According to PBE+D3(BJ), NbSSe (R3m) has a volume per atom of 20 Å³ per atom.

According to PET-OMat-S (machine-learned potential), Ni<sub>3</sub>Sn<sub>2</sub>Bi<sub>2</sub> (C2/m) (biaxial ε<sub>∥</sub> = -0.75%, (001) plane) has a volume per atom of 20 Å³ per atom.

At the PET-MAD-S 1.6 (machine-learned potential) level, ordered Ge<sub>1.5</sub>Si<sub>0.5</sub>C (P3m1) (under 3 GPa pressure) shows a volume per atom of 14 Å³ per atom.

According to GGA-PBE, SnSi<sub>2</sub>O<sub>6</sub> (C222) (biaxial ε<sub>∥</sub> = -1.5%, (100) plane) has a volume per atom of 16 Å³ per atom.

Experiment gives Mg (P63/mmc) a volume of 23.24 Å³/atom (diffraction). According to MACE-MPA-0 (machine-learned potential), hcp Mg (P6<sub>3</sub>/mmc) has a volume per atom of 23 Å³ per atom.

At the MACE-MPA-0 (machine-learned potential) level, Co2SnSi (Imm2) (-1% biaxial strain in the (100) plane) shows a volume per atom of 15 Å³ per atom.

At the optB88-vdW level, CdZnH2F2 (Cmmm) (at 15 GPa) shows a volume per atom of 10 Å³ per atom.

At the r²SCAN level, In<sub>5</sub>GaN<sub>6</sub> (R3) shows a volume per atom of 15 Å³ per atom.

According to PBE+D3(BJ), ZrPtS4 (P2/m) has a volume per atom of 20 Å³ per atom.

According to PET-OMAD-S+D3(BJ) (machine-learned potential), PbSnP<sub>2</sub> (P3m1) has a volume per atom of 28 Å³ per atom.

At the LDA level, ZrRuSiN (R3m) shows a volume per atom of 14 Å³ per atom.

According to GGA-PBEsol, ZrNbCN (R3m) (-1% biaxial strain in the (0001) plane) has a volume per atom of 11 Å³ per atom.

According to r²SCAN, AgCu<sub>2</sub>Sn (R-3m) has a volume per atom of 16 Å³ per atom.

As measured, unstrained AgCuS (Cmcm) has a volume of 18.00 Å³/atom (diffraction). At the GGA-PBEsol level, AgCuS (Cmcm) (+2.4% strain applied along the [100] axis) shows a volume per atom of 18 Å³ per atom.

In the lab, Zr0.5Ti0.5Se2 (P2/m) shows a volume of 23.13 Å³/atom (diffraction). According to GGA-PBEsol, ordered Zr<sub>0.5</sub>Ti<sub>0.5</sub>Se<sub>2</sub> (P2<sub>1</sub>/m) has a volume per atom of 21 Å³ per atom.

According to PBE+rVV10L, B<sub>2</sub>NAs (P-6m2) has a volume per atom of 14 Å³ per atom.